DFT results

cubic NbRuSi (F-43m) | MACE-MPA-0 (machine-learned potential) | ΔEf -0.42 eV atom⁻¹
B3 BeTe | GW (G0W0@PBE) | calculated E_gap 2.76 eV; vs observed: band gap 2.8 eV
cubic MgCuSn (F-43m) | r2SCAN meta-GGA | lowest zone-centre optic mode frequency (negative when imaginary) 163.2 1/cm
cubic MnTe (Fm-3m) | DFT (PBEsol) (remark: not the ground state) | average volume per atom 21.7 Å³/atom; vs observed: MnTe (P63/mmc): volume 25.20 Å³/atom (diffraction)
MnFe2Si (Fm-3m) | r2SCAN meta-GGA (remark: not the ground state; doubtful) | elastic modulus C11 148.6 GPa | elastic modulus C12 154.5 GPa | elastic modulus C44 149.4 GPa
MnIr3 (P63/mmc) | r2SCAN meta-GGA (remark: not the ground state) | magnetic moment 0.53 μB per atom
monoclinic VRu2NiSi4 (Pm), using the HfRu2NiSi4 cell parameters | r2SCAN meta-GGA (remark: doubtful: the average over energy may be far from the value at the Fermi level itself, and can even change the other way) | mean density of states in a window of roughly ±0.2 eV centred on EF 0.507 states/eV per atom
rock-salt CsH (Fm-3m) | DFT (PBEsol) | ρ_calc 3.649 g/cm^3 | avg. NN distance rNN 3.123 Å | unit-cell parameter a 6.247 Å | average nearest-neighbor distance at the 6-coordinate Cs site 3.123 Å; vs observed: density 3.42 g/cm³ (rock salt, direct determination), a = 6.389 Å (rock-salt)
orthorhombic ordered MoS1.5Se0.5 (Imm2), (001) biaxial strain, ε∥ = +3%, ε⊥ = 0 | PBE+D3(BJ) | ΔE vs. the undeformed cell 12.84 meV/atom | average in-plane normal stress (+ tensile, − compressive) 3.740 GPa
rhombohedral Cu2PI (R-3m), using the Mn2PI cell parameters | DFT (PBEsol) | avg. NN distance rNN 2.489 Å | average nearest-neighbor distance at the 3-coordinate Cu site 2.366 Å
CsCl-type CoAl | DFT (PBEsol) | mean density of states in a window of roughly ±0.2 eV centred on EF 0.406 states/eV per atom | Hill shear modulus 118.9 GPa | modulus of elasticity (Hill average) 296.3 GPa | elastic modulus C11 303.9 GPa | elastic modulus C12 139.6 GPa | elastic modulus C44 152.4 GPa; vs observed: Young's modulus 294 GPa (B2)
NbMo2N3 (P-6m2), +1% biaxial strain in the (10-10) plane | PET-OMat-S (machine-learned potential) | ΔE vs. the undeformed cell 4.532 meV/atom | average in-plane normal stress (+ tensile, − compressive) 6.722 GPa
rhombohedral ordered Ga0.5Al1.5O3 (R3), uniaxially strained by -1% along [11-20] | PET-OMAD-S (machine-learned potential) | ΔE vs. the undeformed cell 0.997 meV/atom | uniaxial stress (+ tensile, − compressive) -3.609 GPa
orthorhombic NaZnHCl2 (Pmmm), at 20 GPa | DFT (PBE) | average electron effective mass 0.69 m_0
rhombohedral AlBN2 (R3m), -1% equibiaxial strain in (0001) | SevenNet-l3i5 (machine-learned potential) | average volume per atom 8.2 Å³/atom
Zr2Ti2CoPt (C2/m), +2% biaxial strain in the (100) plane, other dimensions held | EAM (force field) | ΔE vs. the undeformed cell 12.56 meV/atom | average in-plane normal stress (+ tensile, − compressive) 5.446 GPa
monoclinic NiCu2Al (P2/m), +1% equibiaxial strain in (001) | PET-OMat-S (machine-learned potential) | average volume per atom 12.2 Å³/atom
cubic Ti5SiN8 (F-43m), -2% equibiaxial strain in (001) | mBJ | hole eff. mass (directional harmonic avg.) 0.806 m_0
monoclinic Hf5ZrN6 (P2/m), +1% equibiaxial strain in (001) | r2SCAN meta-GGA | mean density of states in a window of roughly ±0.4 eV centred on EF 0.281 states/eV per atom | ΔE vs. the undeformed cell 3.430 meV/atom | average in-plane normal stress (+ tensile, − compressive) 4.879 GPa
rhombohedral ordered AlP0.5As0.5 (R3m) | SevenNet-l3i5+D3(BJ) (machine-learned potential) | Hill shear modulus 35.49 GPa | modulus of elasticity (Hill average) 93.80 GPa | elastic modulus C11 148.8 GPa | elastic modulus C12 67.37 GPa | elastic modulus C13 52.08 GPa | elastic modulus C33 147.5 GPa
half-Heusler TiNiGe | HSE06 hybrid DFT | calculated lowest direct band-gap energy E_dir 1.852 eV
InS, two-dimensional (2D) nanosheet, uniaxially strained in-plane by +3.2%, normal to a shortest lattice vector, remaining dimensions unchanged | HSE06+D3(BJ)-ATM | ionization potential (IP) 6.86 eV
NiPd5Br2, two-dimensional (2D) nanosheet | DFT (PBEsol) | work function Φ 5.03 eV
orthorhombic Ni3Cu3Sn2 (Pmm2), at 6 GPa | DFT (PBE) | unit-cell parameter a 4.263 Å | unit-cell parameter b 5.363 Å | unit-cell parameter c 4.608 Å | ρ_calc 9.522 g/cm^3 | avg. NN distance rNN 2.584 Å | d_min(Sn–first shell) 2.634 Å
InGa3As2Sb2 (P3m1), +2.4% biaxial strain in the (0001) plane, other dimensions held | PW91 | calculated E_gap 0.00 eV
FePO4 (Cmcm) | DFT (PBEsol) | maximum site-projected spin moment 3.863 μ_B; vs observed: FePO4 (Pnma): ordered moment 4.15 μB (for Fe, at 2 K, by neutron diffraction, on a powder)
TaPO (P21/c) | MACE-MPA-0 (machine-learned potential) (remark: doubtful: it relaxed to a cell whose proportions differ from the given one's by over 8%) | bulk modulus B 115 GPa
monoclinic MnNiP2S6 (C2) | vdW-DF-C09 | magnetic moment 0.30 μB per atom
LaNdO3 (P3m1), -0.5% biaxial strain in the (0001) plane | DFT (PBE) | average volume per atom 15.9 Å³/atom
trigonal ordered In0.25Ga0.75Se (P3m1), -0.5% equibiaxial strain in (0001) | PBE+D3(BJ) | average electron effective mass 0.10 m_0
Dion–Jacobson layered perovskite CsLaNb2O7, uniaxially strained by +2% along [100] | r2SCAN meta-GGA (remark: doubtful) | hole eff. mass (directional harmonic avg.) 1.632 m_0
orthorhombic HfSnS4 (Imma) | SCAN | hole eff. mass (directional harmonic avg.) 0.736 m_0